Calculated properties

## MgBiSbF<sub>8</sub> (Cm, monoclinic)
HSE06+D3(BJ) results
volume: 14.0 Å³/atom

## MoAl (Cmcm, orthorhombic)
PBEsol results
volume: 14.9 Å³/atom

## Sr<sub>3</sub>AlO (Pm-3m, cubic)
LDA results
volume: 25.6 Å³/atom

## HfZr<sub>4</sub>VN<sub>6</sub> (P3m1, trigonal)
r2SCAN results
remark: not the ground state; doubtful
volume: 11.4 Å³/atom

## HfCu<sub>4</sub>Al (F-43m, cubic)
r2SCAN results
volume: 13.6 Å³/atom

## Ba<sub>2</sub>Sb (I4/mmm, tetragonal)
r2SCAN results
volume: 43.5 Å³/atom

## BaLaTe2 (R-3m), +2% biaxial strain in the (0001) plane
r2SCAN+D3(BJ) results
volume: 38.3 Å³/atom

## AlPt (P4/mmm, tetragonal)
HSE06 results
volume: 14.4 Å³/atom

## Cd3ZnTe4 (Amm2)
vdW-DF-C09 results
volume: 32.4 Å³/atom

## VPt3 (Pm-3m), -3% uniaxial strain along [001]
HSE06 results
volume: 14.7 Å³/atom
expt.: unstrained VPt3 (Pm-3m): volume = 14.49 Å³/atom (diffraction)

## ordered SrGa<sub>1.5</sub>Al<sub>0.5</sub> (Cm, monoclinic)
PBEsol results
volume: 23.0 Å³/atom

## Cs2AgAuTiS4 (C222)
r2SCAN results
volume: 27.9 Å³/atom